{"compound": "Zr4C2AsSe", "space_group": "P-6m2, no. 187", "method": "PBEsol+SOC", "theoretical band gap [eV]": 0.00}
{"compound": "AlPS3Se", "space_group": "P1, no. 1", "method": "PET-OMat-S+D3(BJ) (machine-learned potential)", "heat of formation [eV/atom]": -0.59}
{"compound": "Al3NPAs", "space_group": "Imm2", "system": "-2% biaxial strain in the (001) plane", "method": "PBEsol0", "theoretical band gap [eV]": 1.43}
{"compound": "WAl3", "space_group": "Pm-3m, no. 221", "method": "r2SCAN+SOC", "average DOS within approximately ±0.2 eV of the Fermi level [states/eV per atom]": 0.741, "average band velocity magnitude at E_F [10⁵ m/s]": 3.845}
{"compound": "Al3PAs2", "space_group": "Imm2, no. 44", "system": "under an applied pressure of 8 GPa", "method": "PBEsol+D3(BJ)", "average volume per atom [Å³/atom]": 20.0}
{"compound": "InS", "space_group": "Pnnm", "system": "+1% biaxial strain in the (100) plane", "method": "PBEsol", "remark": "without LO-TO splitting", "top zone-centre optical mode [1/cm]": 313, "experiment": "unstrained InS (Pnnm): highest zone-centre phonon = 317.6 cm⁻¹ (single crystal, 300 K, Raman scattering)"}
{"compound": "CdGa2PbAs4", "space_group": "I-42m, no. 121", "method": "r2SCAN", "heat of formation [eV/atom]": -0.24}
{"compound": "HfPt2Au", "space_group": "I4/mmm, no. 139", "method": "PBEsol", "average volume per atom [Å³/atom]": 16.4}
{"compound": "Zn4Sn3GeN8", "space_group": "P1", "system": "at 10 GPa", "method": "HSE06", "remark": "without LO-TO splitting", "top zone-centre optical mode [1/cm]": 777}
{"compound": "RbBiCl3F", "space_group": "Cm, no. 8", "method": "PBEsol", "theoretical band gap [eV]": 3.26}
{"compound": "Na2SrGeCl6", "space_group": "R3", "method": "BLYP", "theoretical minimum vertical band gap [eV]": 4.191}
{"compound": "Ga2AsN", "space_group": "P-4m2, no. 115", "method": "r2SCAN", "ω_max(Γ) of the simulation cell [1/cm]": 468.7, "alloy formation enthalpy from the F-43m parent compounds GaAs and GaN [meV/atom]": 342.9}
{"compound": "RbKCaSnO4", "space_group": "P2/m", "system": "-3% biaxial strain in the (001) plane", "method": "PBEsol+D3", "average volume per atom [Å³/atom]": 14.3}
{"compound": "VBiO5", "space_group": "C2/c, no. 15", "system": "biaxial ε_∥ = +0.75%, (001) plane", "method": "r2SCAN", "theoretical band gap [eV]": 1.30}
{"compound": "D0a NbNi3", "system": "biaxial ε_∥ = +0.8%, (010) plane", "method": "HSE06", "average volume per atom [Å³/atom]": 12.1, "experiment": "unstrained NbNi3 (Pmmn): volume = 12.32 Å³/atom (diffraction)"}
{"compound": "IrAsSe", "space_group": "P2_13, no. 198", "method": "TPSS", "remark": "doubtful: it includes the strain energy of another functional's geometry", "heat of formation [eV/atom]": -0.46}
{"compound": "Al4C2SSe", "space_group": "I-4, no. 82", "method": "PBEsol", "bulk modulus B [GPa]": 111}
{"compound": "Ga3AlAs3N", "space_group": "Pmm2, no. 25", "method": "PBEsol", "remark": "without LO-TO splitting", "top zone-centre optical mode [1/cm]": 499}
{"compound": "Nb8Ni3Ru", "space_group": "C2/m, no. 12", "system": "biaxial ε_∥ = -2%, (001) plane", "method": "r2SCAN", "lattice parameter a [Å]": 8.302, "b lattice parameter [Å]": 7.131, "unit-cell edge length c [Å]": 6.613, "density ρ [g/cm³]": 9.127, "mean nearest-neighbor separation [Å]": 2.621, "minimum first-shell coordination distance d_min of Ni [Å]": 2.620}
{"compound": "NbZrCGe", "space_group": "P-6m2, no. 187", "method": "MACE-MPA-0 (machine-learned potential)", "modulus of rigidity (Hill average) [GPa]": 84.33, "modulus of elasticity (Hill average) [GPa]": 218.4, "C11 [GPa]": 275.8, "C12 [GPa]": 118.2, "C13 [GPa]": 136.0, "C33 [GPa]": 268.7}
{"compound": "Mo3GeSi2", "space_group": "P4/mmm, no. 123", "system": "at the lattice parameters of Ru3GeSi2", "method": "PBEsol", "bulk resistivity × MFP, c direction [10⁻¹⁶ Ω m²]": 5.828}
{"compound": "Co4CuAgAl2", "space_group": "Cmmm, no. 65", "system": "biaxial ε_∥ = +4.5%, (001) plane", "method": "PET-OMat-S (machine-learned potential)", "wavenumber of the lowest-lying optical phonon at the Brillouin zone centre (negative if imaginary) [1/cm]": -38.17}
{"compound": "LiZrPtGa", "space_group": "F-43m", "method": "PBEsol", "wavenumber of the lowest-lying optical phonon at the Brillouin zone centre (negative if imaginary) [1/cm]": 157.1, "ε_∞ (isotropic average)": 17.64, "orientationally averaged refractive index in the long-wavelength limit": 4.199, "birefringence Δn (n_e − n_o)": 0.000}
{"compound": "Ba2V3O9", "space_group": "P21", "system": "+0.5% biaxial strain in the (001) plane", "method": "r2SCAN", "remark": "without LO-TO splitting", "top zone-centre optical mode [1/cm]": 948}
{"compound": "CaHgC4N4S4", "space_group": "I-4, no. 82", "method": "r2SCAN+SOC", "CBM effective mass [m_0]": 1.76}
{"compound": "ZrTiBSe", "space_group": "R3m, no. 160", "method": "PBEsol", "heat of formation [eV/atom]": -1.00}
{"compound": "barium monoferrite (BaFe2S4)", "method": "TASK", "largest atomic spin magnetic moment [μ_B]": 3.571}
{"compound": "Al5As2P3", "space_group": "R3m", "system": "-0.75% biaxial strain in the (0001) plane", "method": "DD-r2SCANH", "theoretical band gap [eV]": 2.18}
{"compound": "W5Cr", "space_group": "P4/mmm, no. 123", "method": "r2SCAN", "average volume per atom [Å³/atom]": 15.2}
{"compound": "Zn2OCl2", "space_group": "P-3m1", "method": "SevenNet-0+D3(BJ) (machine-learned potential)", "remark": "without LO-TO splitting", "top zone-centre optical mode [1/cm]": 377}
{"compound": "InAl4As2P3", "space_group": "R3m", "method": "HSE06", "average volume per atom [Å³/atom]": 22.5}
{"compound": "Ba2TiTaO6", "space_group": "P4/mmm, no. 123", "method": "PBEsol", "bulk modulus B [GPa]": 180}